Simulation summary

r2SCAN+rVV10 gives ordered SbOBr0.5Cl0.5 (P4mm) a volume of 18.7 Å3/atom.
r²SCAN predicts that CoRh2Pt5 (Fmmm) has a volume of 14.6 Å3/atom.
r²SCAN gives In2Ag (I4_1/amd) a volume of 22.5 Å3/atom. Experiment gives In2Ag (I4/mcm) a volume of 22.17 Å³/atom (diffraction).
r2SCAN+rVV10 gives TlCeZnTe3 (Cmcm) a volume of 33.2 Å3/atom.
r²SCAN gives Ga2ZnCuBa (I-4m2) a volume of 21.3 Å3/atom.
r²SCAN gives ZnAuBa (P6_3/mmc) a volume of 27.9 Å3/atom.
r2SCAN+rVV10 predicts that NpPbK2Cl8 (P2/m) has a volume of 28.1 Å3/atom.
r²SCAN predicts that Mn3Ir (P4/mmm) has a volume of 14.2 Å3/atom.
r²SCAN gives NpSr2Cs2O6 (C2/m) a volume of 21.4 Å3/atom.
r²SCAN predicts that Y2OSe2 (Ibam) has a volume of 21.3 Å3/atom.
r²SCAN predicts that Zn6Ca (Pnma) has a volume of 16.3 Å3/atom.
r²SCAN gives Cu3Ni4Ge (Pmma) a volume of 11.1 Å3/atom.
r2SCAN+rVV10 gives Tl2BiInI6 (R3) a volume of 45.0 Å3/atom.
r²SCAN gives La4ScGa5 (P4/mmm) a volume of 25.1 Å3/atom.
r2SCAN+rVV10 gives Sn2CaSb2 (R-3m) a volume of 30.4 Å3/atom.
r2SCAN+rVV10 predicts that ordered Mg0.5Cd0.5Se (Pc) has a volume of 26.0 Å3/atom.